Computed values

When a sheet of Ti₂WSSe₅ is calculated with PBEsol, the vacuum work function is 5.8 eV.
When a neutral Ag vacancy (site 4 of 5) in Ag11CuSn4 [Fmm2] (32-atom cell, from the pure elements) is calculated with PBE, the E_form is 0.3 eV.
When hexagonal W₃Pd₃Si₂Ge [#174] is calculated with PET-OMat-S (machine-learned potential), the bulk modulus K is 206 GPa.
When the trigonal Pb₃S₂Se (112̄0) surface [#164] (d_slab = 4.2 Å) is calculated with PBEsol, the electron affinity is 3.2 eV.
When Sb-site Sn in stibiocolumbite (SbNbO₄) (25% Sn doping) is calculated with WC, the computed largest energy gap near the Fermi level is 1.223 eV and the computed E_LUMO − E_HOMO is 0.103 eV. Experimentally, undoped SbNbO4 (Pna21) has a band gap of 3.1 eV (powder).
We ran r2SCAN on the (110) surface of cubic K2SiF6 [Fm-3m] (8.8 Å film) and found that its electron affinity is 1.1 eV.
We ran r2SCAN on Ti-site Hf in orthorhombic TiTaC₂ [#59] (1/8 substitution) and found that its ΔE_sub is 0.1 eV.
When rhombohedral BiFeO3 [R3c] is calculated with LDA (remark: not the ground state; doubtful), the electronic density of states near the Fermi level (within about 0.4 eV) is 0.551 states/eV per atom and the spin polarization P close to the Fermi level is -42.27 %.
When a sheet of trigonal hafnium(IV) telluride [#164] (5-layer slab) is calculated with PBE+D3(BJ), the vacuum work function is 4.7 eV.
When orthorhombic ordered K₀.₅Na₀.₅MnFeAs₂ [#35] is calculated with PBE, the magnetic moment is 0.6 μB/atom.
We ran PW91 on tetragonal ordered Hf₂Al₀.₅Ga₀.₅ [#97] and found that its electronic density of states near the Fermi level (within about 0.4 eV) is 0.969 states/eV per atom.
We ran PBEsol on a (110) film of boron monophosphide (thickness t ≈ 10 Å) and found that its electron affinity is 5.2 eV.
When rhombohedral ScInAl₂O₆ [#146] is calculated with LDA, the theoretical density is 5.283 g/cm3, the average distance from each atom to its closest neighbor is 1.910 angstrom, the a-axis length is 5.070 angstrom, the c is 13.12 angstrom, the average distance from In to its 6 nearest neighbors is 2.176 angstrom and the average distance from Sc to its 6 nearest neighbors is 2.113 angstrom.
When CoNiCu [P3m1] is calculated with RPBE (remark: doubtful: it includes the strain energy of another functional's geometry), the ΔH_f is 0.1 eV per atom.
We ran PBEsol on B2 MnV and found that its electronic density of states near the Fermi level (within about 0.2 eV) is 0.360 states/eV per atom and its average v_F is 5.082 10⁵ m/s.
We ran PBE+D4 on Mg3SeTe2 [I-4m2] and found that its computed largest energy gap near the Fermi level is 2.058 eV and its computed E_LUMO − E_HOMO is 2.058 eV.
When the (010) surface of Sc2GaN3 [Immm] (6.7 Å film) is calculated with r2SCAN, the computed minimum vertical band gap is 1.510 eV.
We ran optB88-vdW on a neutral Si vacancy (site 2 of 2) in R8 elemental silicon [#148] (32 atoms per supercell, pure elements as reference) (remark: doubtful: it includes the strain energy of another functional's geometry) and found that its E_form is 2.9 eV.
When monoclinic InBAl₈As₆Sb₄ [#6] is calculated with r2SCAN+rVV10 (remark: doubtful: it includes the strain energy of another functional's geometry), the BAl₄As₃Sb₂–InAl₄As₃Sb₂ mixing energy (R3m endmembers as reference) is -13.49 meV/atom.
We ran PBEsol on monoclinic yttrium orthoniobate and found that its volume per atom is 12 Å³ per atom. Experiment gives it a volume of 12.22 Å³/atom (diffraction).
We ran rev-vdW-DF2 on neutral antisite Ge on the Ga sublattice in trigonal Ge₂SbGaTe₅ [#156] (36 atoms per supercell, pure elements as reference) and found that its E_form is 0.2 eV.
When CdZrO3 [R32] is calculated with HSE06, the computed band gap is 3.9 eV.
We ran PBE+D3(BJ) on a sheet of monoclinic ordered Cd₀.₅Hg₀.₅Cl₂ [#12] (2-layer slab) and found that its electron affinity is 5.1 eV.
When TaTi3Si4 [Pmmm] is calculated with PBEsol, the electronic density of states near the Fermi level (within about 0.4 eV) is 0.587 states/eV per atom.
We ran r2SCAN+rVV10 on a neutral Mo-on-Hf antisite (6-fold site) in HfMoN2 [P3] (36-atom cell, from the pure elements) (remark: doubtful: it includes the strain energy of another functional's geometry) and found that its E_form is 3.8 eV.
We ran RPBE on the CsCl-type PdAl (110) surface (d_slab = 10.9 Å) and found that its vacuum work function is 4.7 eV.
When the orthorhombic InAl₂P₂As (100) surface [#44] (d_slab = 8.0 Å) is calculated with LDA, the electron affinity is 4.4 eV.
We ran LDA on the (010) surface of Ti3MoCN [Imm2] (8.4 Å film) and found that its vacuum work function is 3.9 eV.
We ran PBEsol on a sheet of Bi2Se3 and found that its a-axis length is 4.114 angstrom, its average distance from each atom to its closest neighbor is 2.886 angstrom, its thickness between the outermost atoms is 6.977 angstrom and its average distance from Bi to its 6 nearest neighbors is 2.950 angstrom.
We ran PBE+D3(BJ) on a sheet of skippenite (Bi2Se2Te) [R-3m] (1 layer) and found that its average distance from each atom to its closest neighbor is 2.940 angstrom, its thickness between the outermost atoms is 7.322 angstrom and its a-axis length is 4.197 angstrom.
When Ba3SrSc2Nb2O12 [P4mm] is calculated with PBE, the theoretical density is 5.668 g/cm3, the average distance from each atom to its closest neighbor is 2.175 angstrom, the a-axis length is 5.833 angstrom, the c is 8.330 angstrom, the average distance from Ba to its 12 nearest neighbors is 2.937 angstrom and the average distance from Sr to its 12 nearest neighbors is 2.927 angstrom.
We ran PBEsol on rhombohedral scandium orthoaluminate [#161] and found that its a-axis length is 5.067 angstrom, its c is 13.17 angstrom, its theoretical density is 4.082 g/cm3, its average distance from each atom to its closest neighbor is 1.913 angstrom and its average distance from Sc to its 6 nearest neighbors is 2.121 angstrom. In experiments on ScAlO3 (perovskite, Pnma), the density is 4.28 g/cm³.